Simulation summary

compound	symmetry	system	theory	remark	result	observed
MoTiN	Pmn2₁	-	RPBE	-	density of states within about 0.2 eV of the Fermi level 0.551 states/eV per atom	-
Pt2Ni2GeSi3	Pm	-	PW91	doubtful: it includes the strain energy of another functional's geometry	formation energy -0.50 eV per atom	-
Nb	Im-3m	at 10 GPa	r²SCAN	-	volume 17.1 Å³ per atom	Nb (Im-3m) at ambient pressure: volume 17.98 Å³/atom (diffraction)
Zr₄S₅TeSe₂	Cm	-	PET-MAD-S 1.6 (machine-learned potential)	-	shear modulus (Hill average) 26.65 GPa; Young's modulus (Hill average) 65.78 GPa	-